Calculated properties

Y2Ir2In in Immm, #71, +3% biaxial strain in the (100) plane / MS-PBEl / density of states within about 0.2 eV of the Fermi energy 0.698 states/eV per atom / E_strained − E_unstrained 16.91 meV per atom / mean in-plane stress σ∥ (positive = tensile) 3.916 GPa
MnFeNiGa in F-43m / BLYP / density of states within about 0.2 eV of the Fermi energy 0.659 states/eV per atom / ⟨vF⟩ 1.641 10⁵ m/s / DOS spin polarization near EF 76.70 % / maximum site-projected spin moment 2.857 Bohr magnetons
PdNiSn4 in P4/mmm, #123 / mBEEF / density of states within about 0.2 eV of the Fermi energy 0.383 states/eV per atom
TiCu2 in P6/mmm, #191 / PBEsol / density of states within about 0.2 eV of the Fermi energy 0.699 states/eV per atom / ⟨vF⟩ 4.098 10⁵ m/s / Hill shear modulus 65.20 GPa / E_Hill 171.4 GPa / C11 280.6 GPa / C12 120.6 GPa
Heusler NbCo2Al in Fm-3m, #225 / r2SCAN / density of states within about 0.2 eV of the Fermi energy 0.211 states/eV per atom / ⟨vF⟩ 4.539 10⁵ m/s / DOS spin polarization near EF 99.97 % / maximum site-projected spin moment 1.187 Bohr magnetons [experimental value: ordered moment 0.67 μB (for Co)]
Au7Si in Fm-3m, #225 / r2SCAN / density of states within about 0.2 eV of the Fermi energy 0.264 states/eV per atom
HfSn2 in Cmcm, #63 / AM05 / density of states within about 0.2 eV of the Fermi energy 0.369 states/eV per atom
CoAlSi in F-43m, #216 / r2SCAN / density of states within about 0.2 eV of the Fermi energy 0.634 states/eV per atom / ⟨vF⟩ 5.711 10⁵ m/s / polarization-averaged intraband plasma energy 6.803 eV / ρ × λ (directional average) 6.965 10⁻¹⁶ Ω m²